PBE0 predicts that orthorhombic BaTiO3 ((001) biaxial strain, ε = +1%) has a theoretical min. direct gap of 4.671 eV. Measurements on unstrained BaTiO3 (tetragonal, P4mm) find a smallest direct gap of 3.13 eV (single crystal, 298 K, from k^2 extrapolation, optical absorption edge).

optB88-vdW predicts that CdSnO2 (P4/nmm) (pressurized to 1 GPa) has an effective mass of electrons of 0.60 m_e.

DFT-r2SCAN predicts that Li2SiO3 (Cmc2_1) ((001) biaxial strain, ε = -2.4%) has a longest O bond length in the first coordination shell of 1.685 Å and an out-of-plane strain ε⊥ for the (001) orientation of 1.701 %.

PET-OMAD-S (machine-learned potential) predicts that KTaS3 (R3m) (at 2 GPa) (remark: doubtful) has an average volume per atom of 22 A^3/atom.

DFT-r2SCAN predicts that Li2CdV2O7 (I4/mmm) has a magnetic moment per atom of 0.0 Bohr magnetons per atom.

PET-MAD-S 1.6 (machine-learned potential) predicts that InGa3P2Sb2 (R3m) has a lowest optical phonon frequency at Γ (imaginary shown as negative) of 43.26 cm-1.

MACE-MPA-0 (machine-learned potential) gives DyPtBi (F-43m) an average volume per atom of 25 A^3/atom.

SevenNet-l3i5 (machine-learned potential) gives pyrite-type PdSe2 (pressurized to 3 GPa) an average volume per atom of 20 A^3/atom. As measured, PdSe2 (Pbca) at ambient pressure has a volume of 21.20 Å³/atom (diffraction).

DFT-PBE gives Hf2Ti2NbN5 (R3m) ((0001) biaxial strain, ε = -0.5%) an average volume per atom of 11 A^3/atom.

DFT-PBEsol predicts that HfW3Mo2N6 (P-3m1) (pressurized to 16 GPa) has a theoretical band-gap energy of 0.0 eV.

SevenNet-l3i5 (machine-learned potential) predicts that ZrTa3Si8 (Cm) has an average volume per atom of 15 A^3/atom.

PBE+D3(BJ) predicts that ordered SnS0.5Se1.5 (P-3m1) ((0001) biaxial strain, ε = +1%) has an average volume per atom of 25 A^3/atom.

DFT-PBEsol predicts that ordered In1.5Al0.5O3 (Cm) (remark: doubtful) has a hole effective mass mh* harmonically averaged over directions of 1.999 m_e.

PET-OMat-S (machine-learned potential) predicts that ordered CdSe0.5Te0.5 (P3m1) ((0001) biaxial strain, ε = +3%) (remark: without LO-TO splitting) has a highest-frequency Γ mode without LO–TO splitting of 159 cm-1.

DFT-PBEsol predicts that RuCo2Cu (Imm2) (uniaxial strain ε = -4.5% along [010]) has a magnetic moment per atom of 0.7 Bohr magnetons per atom.

SevenNet-l3i5 (machine-learned potential) predicts that IrVO4 (P-421m) (remark: doubtful: it relaxed to a cell whose proportions differ from the given one's by over 8%) has a lowest optical phonon frequency at Γ (imaginary shown as negative) of 135.5 cm-1.

PET-OMat-S (machine-learned potential) gives Bi4Se3 (R-3m) an average volume per atom of 32 A^3/atom. As measured, it has a volume of 30.08 Å³/atom (diffraction).

optB88-vdW gives VNbCSi (R3m) a density of electronic states g(E) within roughly 0.2 eV on either side of the Fermi level of 0.910 states/eV per atom and an average vF of 3.417 10⁵ m/s.

SevenNet-0+D3(BJ) (machine-learned potential) predicts that Bi5AsSe3Te3 (P3m1) has a K0 of 48 GPa.

rigid-ion Morse (force field) gives Ge3SiO8 (Immm) (-1.2% uniaxial strain along [100]) an average volume per atom of 9 A^3/atom.

DFT-PBEsol gives Pb3CdTe4 (P4/mmm) an average volume per atom of 32 A^3/atom.

DFT (LDA) predicts that Ti4AlInN2 (P-6m2) has a ΔEf of -1.4 eV/atom.

DFT-r2SCAN predicts that Ni2InGaO5 (P6_3/mmc) has a magnetic moment per atom of 0.0 Bohr magnetons per atom.

PET-MAD-S 1.6+D3(BJ) (machine-learned potential) predicts that ordered GaSe0.5S0.5 (P-3m1) has a Voigt–Reuss–Hill shear modulus of 21.68 GPa, an aggregate Young's modulus Y (VRH) of 54.40 GPa, a C11 of 109.9 GPa, a C12 of 31.36 GPa, a C13 of 10.74 GPa and a C33 of 45.49 GPa.

HSE06@PBE gives cubic Ca3PCl3 (fixed Ca3AsCl3 cell) a theoretical min. direct gap of 2.946 eV.

DFT-PBEsol gives Sc2In2AlN5 (I4mm) (remark: doubtful: it includes the strain energy of another functional's geometry) a ΔEf of -1.1 eV/atom.

DFT (LDA) gives TiC (P6_3/mmc) a density of electronic states g(E) within roughly 0.2 eV on either side of the Fermi level of 0.132 states/eV per atom.

DFT-PBEsol predicts that NiAgCu2 (P4/mmm) (remark: doubtful: it includes the strain energy of another functional's geometry) has a ΔEf of 0.2 eV/atom.

PET-OMAD-S (machine-learned potential) predicts that NaCdP (P6_3mc) has a Voigt–Reuss–Hill shear modulus of 18.67 GPa, an aggregate Young's modulus Y (VRH) of 46.81 GPa, a C11 of 95.18 GPa, a C12 of 33.30 GPa, a C13 of 2.61 GPa and a C33 of 47.07 GPa.

MS2 predicts that a freestanding sheet of TiNI has an IP of 5.4 eV.

PET-MAD-S 1.6 (machine-learned potential) gives HfVMoSi6 (P2) a K0 of 162 GPa.

DFT-PBEsol predicts that Al2InGaO6 (R3) (uniaxial strain ε = +0.8% along [11-20]) has an effective mass of electrons of 0.30 m_e.